Simulation summary

Measurements on CoGe2 (phase not stated) find a band gap of 0 eV (metallic, no gap). When CoGe<sub>2</sub> (No. 225) is calculated with SCAN, the computed band gap is 0.00 eV.

We ran hybrid DFT (HSE06) on Al<sub>2</sub>VZr (No. 139) and found that its lowest optical phonon frequency at Γ (imaginary shown as negative) is -44.16 cm⁻¹.

We ran HSE06+D3 on O1-NiO<sub>2</sub> (No. 164) (+4.5% shear strain between [11-20] and [0001]) (remark: without LO-TO splitting) and found that its top zone-centre optical mode is 710 cm⁻¹.

When PbSi<sub>4</sub>C (No. 44) (-3.6% uniaxial strain along [010], other dimensions held) is calculated with DFT (PBEsol) (remark: doubtful), the strain energy is 13.52 meV/atom.

When NbTaHf (No. 156) is calculated with DFT (PBEsol), the density of electronic states g(E) within roughly 0.2 eV on either side of the Fermi level is 1.284 states/eV per atom, the average v<sub>F</sub> is 3.092 10⁵ m/s, the shear modulus (VRH average) is 48.12 GPa, the VRH-averaged elastic modulus E is 131.1 GPa, the stiffness matrix element C11 is 221.9 GPa and the stiffness matrix element C12 is 150.9 GPa.

We ran SCAN on Pd<sub>3</sub>Si<sub>2</sub> (No. 164) and found that its density of electronic states g(E) within roughly 0.2 eV on either side of the Fermi level is 0.460 states/eV per atom.

When Lu2SbTe (P4/mmm) is calculated with WC (remark: without LO-TO splitting), the top zone-centre optical mode is 162 cm⁻¹.

We ran DFT (PBEsol) on SrBaPF (No. 129) and found that its hole conductivity effective mass (directional harmonic mean) is 1.188 m0, its stiffness matrix element C11 is 56.90 GPa, its stiffness matrix element C12 is 4.33 GPa, its stiffness matrix element C13 is 30.76 GPa and its stiffness matrix element C33 is 41.88 GPa.

When HgMg<sub>3</sub>Se<sub>4</sub> (No. 221) is calculated with hybrid DFT (HSE06), the formation energy is -1.05 eV atom⁻¹.

When IrCrTa<sub>2</sub> (No. 123) (-3.6% biaxial strain in the (001) plane) is calculated with r²SCAN-L, the density of electronic states g(E) within roughly 0.2 eV on either side of the Fermi level is 0.628 states/eV per atom, the average v<sub>F</sub> is 3.404 10⁵ m/s, the strain energy is 28.93 meV/atom and the mean biaxial stress (tension positive) is -9.127 GPa.

As measured, unstrained Ga2S3 (Cc) has a band gap of 3.2 eV. When hexagonal Ga<sub>2</sub>S<sub>3</sub> (-2% biaxial strain in the (0001) plane) is calculated with MGGAC, the computed band gap is 3.00 eV.

When Al<sub>3</sub>Pt (No. 11) is calculated with DFT-LDA, the volume per atom is 15.3 Å³ per atom.

When Zn<sub>3</sub>CdMgS<sub>5</sub> (No. 160) is calculated with MACE-MPA-0+D3(BJ) (machine-learned potential), the shear modulus (VRH average) is 21.58 GPa, the VRH-averaged elastic modulus E is 58.63 GPa, the stiffness matrix element C11 is 106.2 GPa, the stiffness matrix element C12 is 52.03 GPa, the stiffness matrix element C13 is 45.19 GPa and the stiffness matrix element C33 is 124.8 GPa.

We ran DFT (r2SCAN) on Zn<sub>2</sub>CdSeTe<sub>2</sub> (No. 3) (-1.2% uniaxial strain along [010]) and found that its lowest optical phonon frequency at Γ (imaginary shown as negative) is 28.04 cm⁻¹.

We ran DFT (PBEsol) on SnGeAs<sub>2</sub> (No. 122) and found that its density is 5.915 g cm⁻³, its avg. NN distance r<sub>NN</sub> is 2.555 Å, its lattice parameter a is 6.911 Å, its lattice parameter c is 8.022 Å and its average distance from Sn to its 4 nearest neighbors is 2.842 Å.

When HfW2O8 (P-3m1) (-0.8% biaxial strain in the (0001) plane) is calculated with DD-r²SCANH, the computed band gap is 6.78 eV.

Measurements on unstrained Pd3Ti (Pm-3m) find a volume of 13.94 Å³/atom (diffraction). When L12 Pd<sub>3</sub>Ti (-1% biaxial strain in the (001) plane) is calculated with revTPSS, the volume per atom is 14.4 Å³ per atom.

When SnPbZnMgS<sub>4</sub> (No. 10) (+2.4% uniaxial strain along [010], other dimensions held) is calculated with DFT (r2SCAN) (remark: without LO-TO splitting), the top zone-centre optical mode is 260 cm⁻¹.

When HfNbVN3 (P312) is calculated with DFT-LDA, the net magnetization is 0.12 Bohr magnetons per atom.

We ran DFT (PBEsol) on Ni<sub>3</sub>Rh (No. 139) (on the lattice of CoNi3) and found that its density of electronic states g(E) within roughly 0.2 eV on either side of the Fermi level is 1.502 states/eV per atom, its average v<sub>F</sub> is 2.369 10⁵ m/s, its electron spin polarization in an energy window around E<sub>F</sub> is -11.37 % and its maximum spin magnetic moment on a single atom is 0.603 μ_B.

We ran hybrid DFT (HSE06) on GaIrS (No. 31) (remark: without LO-TO splitting) and found that its top zone-centre optical mode is 440 cm⁻¹.

When Ru<sub>2</sub>HfP<sub>2</sub> (No. 139) is calculated with MACE-MPA-0 (machine-learned potential), the stiffness matrix element C44 is 15.90 GPa, the ν (Hill average) is 0.402, the longitudinal sound speed in the polycrystalline material is 5.303 km s⁻¹, the polycrystalline shear wave velocity is 2.143 km s⁻¹ and the Θ<sub>D</sub> (elastic) is 295.1 K.

When Bi<sub>2</sub>Sn<sub>2</sub>Mg (No. 36) is calculated with vdW-DF3-opt2, the volume per atom is 29.4 Å³ per atom.

We ran WC on TiTa2V3N6 (P3m1) and found that its density of electronic states g(E) within roughly 0.4 eV on either side of the Fermi level is 0.350 states/eV per atom.